Simulation summary

PBE run on Cr2Te3 [R-3] finished: volume per atom = 25.1 Å3/atom; vs experiment: Cr2Te3 (P-31c): volume 24.27 Å³/atom (diffraction)
PBEsol run on ZrTiSiGe [Pm] finished: volume per atom = 16.5 Å3/atom
PET-OMat-S (machine-learned potential) run on GeSiO4 [C2221] finished: volume per atom = 15.3 Å3/atom
r²SCAN run on Sc2Ti2O7 [C2/m], under biaxial strain of +1.5% in the (010) plane finished: volume per atom = 13.3 Å3/atom
PET-MAD-S 1.6 (machine-learned potential) run on YScInN3 [P3m1] finished: volume per atom = 12.8 Å3/atom
PET-OMat-S (machine-learned potential) run on EuBi2O4Br [P4/mmm] finished: volume per atom = 18.5 Å3/atom; vs experiment: volume 17.46 Å³/atom (diffraction)
optB88-vdW run on Bi2Sb2S3Se3 [R3m], under 1 GPa finished: volume per atom = 26.9 Å3/atom
PBEsol run on rock-salt CdO, under 16 GPa finished: volume per atom = 11.9 Å3/atom; vs experiment: CdO (Fm-3m) at ambient pressure: volume 12.95 Å³/atom (diffraction)
PBEsol run on Fe4PtNi5 [P2/m] finished: volume per atom = 11.3 Å3/atom
PBEsol run on BaFe2PSb [I4mm] finished: volume per atom = 19.9 Å3/atom
SevenNet-l3i5 (machine-learned potential) run on HfSi2O6 [C222], under 2 GPa finished: volume per atom = 16.9 Å3/atom
PBEsol run on ZrTi3O8 [C222], uniaxially strained by +1.5% along [001] finished: volume per atom = 12.1 Å3/atom
CHGNet 0.3.0 (machine-learned potential) run on Na2FBr [Pmmn], -1.6% biaxial strain in the (100) plane finished: volume per atom = 20.1 Å3/atom
MACE-MPA-0 (machine-learned potential) run on HgTe [F-43m], uniaxially strained by +0.8% along [110] finished: volume per atom = 37.2 Å3/atom; vs experiment: unstrained HgTe (F-43m): volume 34.01 Å³/atom (diffraction)
MACE-MPA-0 (machine-learned potential) run on Mo3Zr2N5 [R-3m] finished: volume per atom = 11.3 Å3/atom
SevenNet-l3i5 (machine-learned potential) run on Li4PbSiP4 [Amm2] (remark: doubtful: it relaxed to a cell whose proportions differ from the given one's by over 8%) finished: volume per atom = 19.7 Å3/atom
PBEsol run on TaTi7Si8 [Pmmm] finished: volume per atom = 14.4 Å3/atom
PBE run on YLuPBi [R3m] finished: volume per atom = 26.0 Å3/atom
PET-OMat-S (machine-learned potential) run on Ga3AlO6 [R3], uniaxially strained by -0.75% along [0001] finished: volume per atom = 9.7 Å3/atom
LDA run on CuI [P3m1] finished: volume per atom = 24.8 Å3/atom; vs experiment: CuI (F-43m): volume 27.74 Å³/atom (diffraction)
PBEsol run on Fe3PdNi2 [C2/m], under biaxial strain of +1% in the (001) plane finished: volume per atom = 11.8 Å3/atom
MACE-MPA-0 (machine-learned potential) run on SnGe2O6 [C222] finished: volume per atom = 18.7 Å3/atom
PBE run on La2FeAlO6 [P4/mmm], at 3 GPa finished: volume per atom = 11.1 Å3/atom
r²SCAN run on rock-salt SrTe [Fm-3m] finished: volume per atom = 37.8 Å3/atom